β-Li₃PO₄ in Pmn2₁, +2.4% [001] uniaxial strain / PBE / cell volume per atom: 10 Å3/atom [experiment: unstrained Li3PO4 (Pmn21): volume = 9.72 Å³/atom (diffraction)]
Ga₂Al₂PSb₃ in Pm / MACE-MPA-0+D3(BJ) (machine-learned potential) / minimum optical phonon frequency ω_min at the Γ point (imaginary modes negative): 52.34 cm⁻¹
Zn7S4Se3 in R3m, -2.4% biaxial strain in the (0001) plane / optB88-vdW / cell volume per atom: 21 Å3/atom
Fe₃In₂ in R3̄m, (0001)-plane biaxial strain: +1%, cell clamped out of plane / PBEsol / near-Fermi-level density of states (DOS, window half-width ≈ 0.2 eV): 0.868 states/eV per atom / DOS spin polarization near EF: -49.21 % / maximum spin magnetic moment on a single atom: 2.065 Bohr magnetons / strain-induced change in total energy: 2.509 meV per atom / average in-plane stress (σxx + σyy)/2 (tensile > 0): 2.627 GPa
orthorhombic tridymite (SiO₂) in C222₁ / PBEsol / cell volume per atom: 15 Å3/atom [experiment: volume = 15.08 Å³/atom (diffraction)]
rutile TiO₂ in P4₂/mnm / PBEsol / theoretical direct gap Eg,dir: 1.831 eV [experiment: smallest direct gap = 3.2 eV (rutile)]
Sn₃Ge₂Pb in Imm2 / PET-OMat-S (machine-learned potential) / ΔEf: 0.1 eV/atom
Ti2CdP2 in P4mm, at 10 GPa / PBE / near-Fermi-level density of states (DOS, window half-width ≈ 0.2 eV): 0.866 states/eV per atom